Task: estimate the PET-OMat-S (machine-learned potential) result for orthorhombic RuRhNiAg (No. 35).
Answer: cell volume per atom 14.3 A^3/atom

Q: What does PET-MAD-S 1.6 (machine-learned potential) give for trigonal ordered HgS₀.₅Se₀.₅ (No. 156)?
A: The cell volume per atom is 28.0 A^3/atom.

Task: estimate the PBEsol result for tetragonal Hf₅Zn₂Al (No. 139).
Answer: cell volume per atom 18.5 A^3/atom

Q: What does MACE-MPA-0 (machine-learned potential) give for ZnLuAlSeTe3 (P1)?
A: The cell volume per atom is 33.1 A^3/atom.

Q: What does PBEsol give for monoclinic K₂MgZrSe₃S (No. 12) (C2/m ordering, 50% unlike pairs)?
A: The cell volume per atom is 24.9 A^3/atom.

Task: estimate the MEAM (force field) result for L10 CoPt (P4/mmm) (+4.5% biaxial strain in the (001) plane).
Answer: cell volume per atom 13.9 A^3/atom
Experiment gives unstrained CoPt (P4/mmm) a volume of 13.34 Å³/atom (diffraction).

Task: estimate the PBEsol result for tetragonal Ba₂SeH₂ (No. 139).
Answer: cell volume per atom 23.2 A^3/atom

Q: What does PBEsol give for orthorhombic BaIr₂Tl₅ (No. 71) (at 3 gigapascals)?
A: The cell volume per atom is 24.1 A^3/atom.

Task: estimate the GFN1-xTB (tight binding) result for trigonal ordered Ga₀.₇₅Al₀.₂₅P₀.₂₅As₀.₇₅ (No. 156).
Answer: cell volume per atom 23.0 A^3/atom

Task: estimate the PBEsol result for rhombohedral ordered ZnS₀.₂₅Se₀.₅Te₀.₂₅ (No. 160).
Answer: cell volume per atom 22.9 A^3/atom

Task: estimate the HSE06 result for orthorhombic BeHg₃Se₃Te (No. 38).
Answer: cell volume per atom 27.5 A^3/atom

Q: What does vdW-DF2 give for tetragonal Ti₄PdCu (No. 123)?
A: The cell volume per atom is 16.7 A^3/atom.

Q: What does r²SCAN give for rhombohedral BeZn₃TeS₃ (No. 160) (Cm ordering, 50% unlike pairs)?
A: The cell volume per atom is 20.2 A^3/atom.

Task: estimate the PBEsol result for tetragonal ordered Sn₀.₆₂₅Ge₀.₃₇₅O (No. 107).
Answer: cell volume per atom 15.8 A^3/atom

Task: estimate the r²SCAN result for triclinic Rb₂BaZn₂S₄ (No. 1).
Answer: cell volume per atom 29.0 A^3/atom

Q: What does PET-OMat-S (machine-learned potential) give for monoclinic Ba₈Te₃SeH₈ (No. 12)?
A: The cell volume per atom is 26.8 A^3/atom.

Q: What does r²SCAN give for monoclinic ZrV₂Te₄ (No. 8)?
A: The cell volume per atom is 26.2 A^3/atom.

Task: estimate the r²SCAN result for hexagonal TaPb₂ (No. 180).
Answer: cell volume per atom 23.0 A^3/atom

Task: estimate the r²SCAN result for rhombohedral CsCrTe₂ (No. 160) (biaxially strained by +1% in the (0001) plane).
Answer: cell volume per atom 33.5 A^3/atom

Task: estimate the LDA result for hexagonal trimanganese silicide (Mn₃Si) (No. 194) (uud spin arrangement) (remark: doubtful).
Answer: cell volume per atom 10.4 A^3/atom
When Mn3Si (Fm-3m) is measured, the volume is 11.71 Å³/atom (diffraction).

Task: estimate the HISS result for trigonal CsGeBiBr₆ (No. 149).
Answer: cell volume per atom 42.1 A^3/atom

Task: estimate the PET-OMat-S (machine-learned potential) result for CoIr2In3 (P-3m1).
Answer: cell volume per atom 16.7 A^3/atom

Task: estimate the AM05 result for tetragonal BaPt₃B (No. 99).
Answer: cell volume per atom 16.9 A^3/atom

Task: estimate the HSE06 result for MnCo2Ge (Fm-3m) (-1.5% biaxial strain in the (001) plane).
Answer: cell volume per atom 11.5 A^3/atom